Computed values

formula & space group & system & theory & volume [Å^3/atom] & experiment \\
\hline
BaIr2Cu & R3m & -2.4% biaxial strain in the (0001) plane & r2SCAN & 21.9 & - \\
CuAgGaAlO4 & I-4 & - & vdW-DF & 13.3 & - \\
rubidium vanadium bromide (RbVBr$_{6}$) & C2/m & - & LDA & 30.0 & - \\
calcium zinc oxide (Ca$_{3}$ZnO$_{4}$) & Cmmm & - & MACE-MPA-0 (machine-learned potential) & 13.1 & - \\
Ti-Nb-Zn compound TiNbZn$_{2}$ & P4/mmm & - & HSE12 & 15.6 & - \\
AlPO$_{4}$ & P2$_{1}$ & +2.4% biaxial strain in the (001) plane & HISS & 16.8 & unstrained AlPO4 (P3121): volume 12.86 Å³/atom (diffraction) \\
In$_{2}$Ga$_{2}$P$_{3}$As & R3m & - & PBEsol & 23.3 & - \\
Ag2AuGaF6 & C2/m & - & PET-MAD-S 1.6 (machine-learned potential) & 14.0 & - \\
Mg-Ti-Cu-Zn compound MgTiCuZn & F$\bar{4}$3m & +1% biaxial strain in the (110) plane & HSE06 & 15.6 & - \\
molybdenum aluminum germanide (Mo$_{6}$AlGe) & Pm$\bar{3}$ & - & HISS & 14.7 & - \\
Ba-Mg-Pd-Al compound BaMgPd$_{2}$Al$_{2}$ & P$\bar{3}$m1 & - & r2SCAN-L & 22.3 & - \\
In$_{3}$B$_{2}$P$_{2}$As$_{3}$ & R3m & - & PBEsol0 & 20.6 & - \\
Zr$_{2}$PS$_{2}$ & C2/m & - & r2SCAN+D3(BJ) & 20.8 & - \\
Mg3ZnO4 & C2/m & at 1.5 GPa & PET-OMat-S (machine-learned potential) & 9.7 & - \\
Ta3Ti2 & I4/mmm & - & PBEsol & 17.1 & - \\
Ru-Cu-Al compound RuCuAl$_{2}$ & R3m & - & optB86b-vdW & 13.9 & - \\
RhSn2 & Fm-3m & -1% biaxial strain in the (001) plane & PET-MAD-S 1.6 (machine-learned potential) & 21.0 & unstrained RhSn2 (I4/mcm): volume 19.25 Å³/atom (diffraction) \\
W$_{3}$HfSe$_{4}$Te$_{4}$ & Pmm2 & - & rVV10 & 25.1 & - \\
rutile SnO$_{2}$ & P4$_{2}$/mnm & +1% biaxial strain in the (100) plane & TM & 12.4 & unstrained SnO2 (P42/mnm): volume 11.91 Å³/atom (diffraction) \\
SrTaNO2 & Ima2 & - & HSE06 & 13.1 & - \\
Ba-Cu-In compound BaCu$_{2}$In & Pmma & - & r2SCAN & 23.7 & - \\
In$_{2}$IClBr$_{4}$ & P1 & - & rVV10 & 32.5 & - \\
NaYSSe & R3m & - & PBEsol & 23.5 & - \\
lead tin sulfide (Pb$_{3}$SnS$_{4}$) & R$\bar{3}$m & +1.2% biaxial strain in the (0001) plane & HISS & 26.2 & - \\